First-principles data

Calculations on ScGe₂SbTe₅ [P3m1] ((0001) in-plane biaxial strain of +1.5%, no out-of-plane cell relaxation) with rev-vdW-DF2 yield a mean distance to the nearest neighbour of 2.954 Å, a shortest distance from Ge to its first shell of neighbours of 2.935 Å and a longest distance from Ge to its first shell of neighbours of 3.124 Å. Calculations on Cu [Fm3̄m] with DFT (PBE) yield a density of states within about 0.2 eV of the Fermi level of 0.306 states/eV per atom, a mean Fermi velocity of 10.79 10⁵ m/s, a shear modulus (Hill average) of 53.23 GPa, a Young's modulus (Hill average) of 142.0 GPa, an elastic constant C11 of 179.1 GPa and an elastic constant C12 of 124.2 GPa. Measurements on it find a shear modulus of 45 GPa (291 K), a Young's modulus of 117 GPa (fcc), a C11 of 168.4 GPa (single crystal, 300 K, adiabatic) and a C12 of 123 GPa (fcc, single crystal, 298 K). With DFT (PBEsol), we obtain for PbBr₂ [P4₂/mnm] a volume of 37 Å³ per atom. When PbBr2 (Pnma) is measured, the volume is 30.34 Å³/atom (diffraction). With DFT (PBE), we obtain for tetragonal HfO₂ (strained +1.5% in shear between [100] and [001]) a mean distance to the nearest neighbour of 2.061 Å, a shortest distance from O to its first shell of neighbours of 2.059 Å and a longest distance from O to its first shell of neighbours of 2.067 Å. With DFT (PBE), we obtain for Y₃ScMg₄ [Im3̄m] an energy of formation of -0.1 eV per atom. With DFT-LDA, we obtain for Sc3Fe2Si3 [Cmcm] (+3.38% shear strain between [100] and [010]) a mean distance to the nearest neighbour of 2.419 Å, a shortest distance from Si to its first shell of neighbours of 2.211 Å and a longest distance from Si to its first shell of neighbours of 3.021 Å. With rev-vdW-DF2, we obtain for BN [Fmm2] ((010) in-plane biaxial strain of -3.6%, no out-of-plane cell relaxation) an energy relative to the unstrained cell of 86.31 meV/atom and a mean in-plane stress, positive in tension of -46.32 GPa. With r2SCAN meta-GGA, we obtain for GaAs [P6₃/mmc] (constrained to the AlAs lattice) (remark: without LO-TO splitting) a top optical phonon of 221 cm⁻¹. Experiment gives unstrained GaAs (F-43m) a highest zone-centre phonon of 269 cm⁻¹ (far-infrared ellipsometry). Calculations on pyroxene NaMnGe₂O₆ with PBE+U yield a volume of 12 Å³ per atom. Calculations on Cu₂GaAlS₄ [I4̄] with PBE+D3(BJ) yield a mean electron mass of 0.17 electron masses. With DFT (PBEsol), we obtain for rock salt ScAs [Fm3̄m] a volume of 20 Å³ per atom. Measurements on ScAs (Fm-3m) find a volume of 20.39 Å³/atom (diffraction). Calculations on NiWO4 [P2/c] (-1.5% uniaxial strain along [001]) with DFT (PBEsol) yield a net moment of 0.3 μB per atom. With PET-OMat-S (machine-learned potential), we obtain for CoPd₃GeSi₃ [Pm] an energy of formation of -0.5 eV per atom. With DFT (PBEsol), we obtain for MoGa [P2₁3] an energy of formation of 0.0 eV per atom. With revPBE+D3(BJ), we obtain for cubic perovskite KPbBr₃ a shear modulus (Hill average) of 8.75 GPa, a Young's modulus (Hill average) of 23.05 GPa, an elastic constant C11 of 53.13 GPa, an elastic constant C12 of 5.08 GPa and an elastic constant C44 of 3.74 GPa. With MACE-MPA-0 (machine-learned potential), we obtain for Ge₂STe [Pm] (+2% (001) biaxial strain) an energy relative to the unstrained cell of 4.958 meV/atom and a mean in-plane stress, positive in tension of 1.461 GPa.